Calculated properties

When orthorhombic HfNbN2 (Imma) (at 2.5 GPa) is calculated with DFT-PBEsol, the volume is 11 Å³/atom.
When orthorhombic BaPbNiO3 (Imm2) (at 2.5 GPa) is calculated with PET-OMat-S (machine-learned potential), the volume is 16 Å³/atom.
We ran DFT-PBE on SrCeCuO4 (I4mm) and found that its volume is 13 Å³/atom.
We ran DFT-PBEsol on orthorhombic ZrMoCSn (Pmm2) and found that its volume is 19 Å³/atom.
We ran DFT-PBEsol on W2MoSi6 (C2/m) (+0.5% biaxial strain in the (001) plane) and found that its volume is 13 Å³/atom.
We ran SevenNet-l3i5 (machine-learned potential) on rhombohedral Au4GaPb (R3) (at 12 GPa) and found that its volume is 18 Å³/atom.
We ran PET-OMAD-S (machine-learned potential) on monoclinic InGaAlN3 (Cm) and found that its volume is 12 Å³/atom.
When orthorhombic RbLiMnF6 (Imma) is calculated with PBE+U, the volume is 15 Å³/atom.
When orthorhombic MgPbO3 (Pnma) (at 5 GPa) is calculated with DFT-r2SCAN, the volume is 12 Å³/atom.
When trigonal SbGaP2 (P3m1) is calculated with DFT-PBEsol, the volume is 24 Å³/atom.
We ran DFT-PBE on rutile tin dioxide and found that its volume is 12 Å³/atom. In the lab, SnO2 (P42/mnm) shows a volume of 11.91 Å³/atom (diffraction).
We ran PBE+D3(BJ) on orthorhombic gallium (Fmmm) and found that its volume is 19 Å³/atom. Experimentally, Ga (Cmcm) has a volume of 18.63 Å³/atom (220 K, diffraction).
We ran DFT (LDA) on hexagonal MoSeTe (P-6m2) and found that its volume is 21 Å³/atom.
We ran PBE+D3(BJ) on monoclinic BiVSe4 (Cm) (at 0.5 GPa) and found that its volume is 23 Å³/atom.
When tetragonal Pb2FeNbO6 (P4/mmm) (+2% uniaxial strain along [001]) is calculated with SevenNet-0 (machine-learned potential) (remark: not the ground state), the volume is 13 Å³/atom.
When rhombohedral Ba2LaSbO6 (R-3) is calculated with DFT-r2SCAN, the volume is 16 Å³/atom.